Simulation summary

Task: estimate the PBEsol result for SrO3 (space group #41).
Answer: static dielectric constant κ 10.1

Q: What does HSE06 give for Ba4SbSe2Br (space group #139)?
A: The hole effective mass (harmonic mean over directions) is 0.364 m₀.

Q: What does HSE06 give for HgZnTe2 (space group #122) (at 1.5 GPa)?
A: The mean atomic volume is 31.0 Å³/atom.

Q: What does vdW-DF3-opt2 give for AgHg2AlSe4 (space group #121)?
A: The heat of formation is -0.39 eV per atom.

Task: estimate the PBEsol result for KScTe2 (space group #164).
Answer: heat of formation -1.24 eV per atom

Task: estimate the HSE06 result for Ru5Pt (space group #189).
Answer: mean atomic volume 13.5 Å³/atom

Task: estimate the vdW-DF3-opt2 result for YAsV2O8 (space group I-4m2).
Answer: hole effective mass (harmonic mean over directions) 1.450 m₀

Q: What does AM05 give for rock-salt ZrN (space group Fm-3m) (-2.4% biaxial strain in the (111) plane)?
A: The mean atomic volume is 11.5 Å³/atom.
As measured, unstrained ZrN (Fm-3m) has a volume of 11.99 Å³/atom (diffraction).

Task: estimate the r2SCAN+D3(BJ) result for RbCsCaH4 (space group #107).
Answer: static dielectric constant κ 8.1

Q: What does MS1 give for PdAuCuSn2 (space group #156)?
A: The heat of formation is -0.28 eV per atom.

Task: estimate the r2SCAN result for AlGaSe3 (space group #9).
Answer: static dielectric constant κ 7.4

Q: What does PBEsol give for TaV2C2 (space group #166)?
A: The bulk modulus B0 is 255 GPa.

Q: What does r2SCAN+D3(BJ)-ATM give for Ba2SrO3 (space group Immm) (-3% uniaxial strain along [010])?
A: The calculated VBM–CBM gap is 2.27 eV.

Task: estimate the PBEsol result for Ru2NiAl3 (space group #123).
Answer: near-Fermi-level density of states (DOS, window half-width ≈ 0.2 eV) 0.588 states/eV per atom, directionally averaged bare plasma frequency 5.392 eV, ħω_p,ab 5.829 eV, ħω_p,c 4.389 eV, mean ρ0 × λ over crystal directions 9.589 10⁻¹⁶ Ω m² and basal-plane ρλ 8.041 10⁻¹⁶ Ω m²

Task: estimate the rVV10 result for HfCo3Al2 (space group #123).
Answer: near-Fermi-level density of states (DOS, window half-width ≈ 0.2 eV) 0.534 states/eV per atom

Q: What does r2SCAN+SOC give for SnSi4GeC4 (space group #8)?
A: The calculated VBM–CBM gap is 0.00 eV.

Q: What does PBEsol give for B2 ruthenium monoaluminide (space group #221) (-1.2% [001] uniaxial strain)?
A: The near-Fermi-level density of states (DOS, window half-width ≈ 0.2 eV) is 0.772 states/eV per atom, the average Fermi velocity is 5.695 10⁵ m/s, the directionally averaged bare plasma frequency is 7.942 eV, the ħω_p,ab is 7.919 eV, the ħω_p,c is 7.989 eV and the mean ρ0 × λ over crystal directions is 5.462 10⁻¹⁶ Ω m².

Task: estimate the r2SCAN result for Ga3AlSbP2N (space group Pmm2).
Answer: heat of formation -0.40 eV per atom

Task: estimate the r2SCAN result for Y2Sc3AgSe8 (space group #160).
Answer: lowest Γ-point phonon frequency excluding acoustic modes (imaginary reported as negative) 57.92 1/cm

Task: estimate the MS2 result for ScIn2N3 (space group #44) (remark: doubtful: it includes the strain energy of another functional's geometry).
Answer: heat of formation -0.52 eV per atom

Task: estimate the r2SCAN result for KNaLi2Be4Sb2P2 (space group #8).
Answer: bulk modulus B0 45 GPa

Q: What does LDA give for LaAuGa6 (space group #123) (-2% biaxial strain parallel to (100))?
A: The near-Fermi-level density of states (DOS, window half-width ≈ 0.2 eV) is 0.263 states/eV per atom.

Task: estimate the PBE0-1/3 result for Ca2MgTe3 (space group P-3m1).
Answer: calculated VBM–CBM gap 3.58 eV

Task: estimate the AM05 result for LiYNiSi (space group #216) (using the LiYPdSi cell parameters) (remark: without LO-TO splitting).
Answer: ω_max(Γ) 377 1/cm